First-principles data

- Ti2AlC MAX phase: r2SCAN meta-GGA theoretical density 4.04 g cm⁻³, formation energy ΔEcp relative to the most competing phases -12 meV/atom, cohesive energy per atom 5.93 eV per atom, DOS at EF 0.31 per eV per atom [experiment: density 4.1 g/cm³ (211 MAX phase)]
- NaLiCa2Lu2Si2O8F4 in I41/acd, #142: r2SCAN meta-GGA average volume per atom 12.4 Å3/atom
- calcium monoaluminate in P21/m, #11: r2SCAN meta-GGA E_form -3.34 eV per atom [experiment: CaAl2O4 (orthorhombic): formation enthalpy -2326 kJ/mol]
- Si4P2S5 in P42/mcm, #132: r2SCAN meta-GGA incompressibility 16 GPa
- LiBa2Mg2Al5N8 in P42/m, #84: HSE06 hybrid DFT magnetic moment per atom 0.00 μ_B/atom
- GdAg24InAl6F48 in P1, #1: r2SCAN meta-GGA (remark: the magnetic order is undecided) site magnetic moment (max.) 6.85 μB, saturation magnetization 0.08 T, energetic preference for ferromagnetism over the lowest-lying alternative ordering 0.0 meV per magnetic atom
- MgTi8O6 in P2/m, #10: r2SCAN meta-GGA shear modulus G 113 GPa, Young's modulus (Y) 276 GPa
- K2Sr4Ti5O14Cl2 in Fmm2, #42: HSE06 hybrid DFT computed E_gap 3.37 eV
- Fe2As in R-3m: r2SCAN meta-GGA site magnetic moment (max.) 2.81 μB, saturation magnetization 0.00 T, absolute spin polarisation at the Fermi level 0.00 %, energetic preference for ferromagnetism over the lowest-lying alternative ordering -10 meV per magnetic atom [experiment: Fe2As (P4/nmm): ordered moment 2.05 μB (for Fe, on the Fe site with the larger moment)]
- SrZnSn2O6 in P42/nmc, #137: r2SCAN+rVV10 average volume per atom 12.0 Å3/atom
- YZr4C4N in I4/mmm: DFT (PBEsol) E_form -1.07 eV per atom
- Pt2CuB(100) slab in Immm, #71: r2SCAN meta-GGA surface formation energy 1.55 J m⁻²
- AgAl23Sn12Te12 in P1, #1: HSEsol computed E_gap 0.94 eV
- L12 PtAu3(111) slab: r2SCAN meta-GGA work function 5.33 eV
- Cs2TeBrClF4 in P21/c, #14: HSE06 hybrid DFT computed smallest direct band-gap energy Eg,dir 4.60 eV, computed band gap with SOC 4.45 eV
- NaSc18S21 in P-62m: r2SCAN+rVV10 Wulff-averaged surface energy 0.56 J m⁻², area fraction of the dominant facet family in the Wulff shape 64 %, equilibrium crystal shape (ECS) flatness 3.34, elongation of the equilibrium crystal shape 1, Wulff shape sphericity Ψ 0.70, 5 nm particle formation energy -1.990 eV per atom
- CaMg7O8 in Fm-3m: an estimate of Ce³⁺'s light (PBEsol ΔSCF and a learned potential's force constants, scaled to measurement) estimated Eem (Ce³⁺, 5d→4f) 2.83 eV
- magnesium gallium sulfide in C2/c, #15: r2SCAN meta-GGA average volume per atom 21.1 Å3/atom [experiment: volume 20.81 Å³/atom (diffraction)]
- strontium sulphate in P212121, #19: HSE06 hybrid DFT computed E_gap 7.39 eV
- Lu20Pa3HfZrAl15C32 in P1, (001) surface: RPBE Ead of C using RPBE 2.77 eV
- Na3NbSe4 in P-421c, #114: r2SCAN+rVV10, without spin-orbit coupling, averaged at 300 K, over all directions ⟨mh*⟩ 0.95 mₑ
- Al in P-3m1: r2SCAN meta-GGA E_form 0.06 eV per atom
- CsK2LiBaMg3F12 in Cmcm, #63: r2SCAN+rVV10 theoretical density 4.04 g cm⁻³, formation energy ΔEcp relative to the most competing phases 25 meV/atom, cohesive energy per atom 4.77 eV per atom
- CuHgBeInTe4 in I-4, #82: HSE06 hybrid DFT E_form -0.40 eV per atom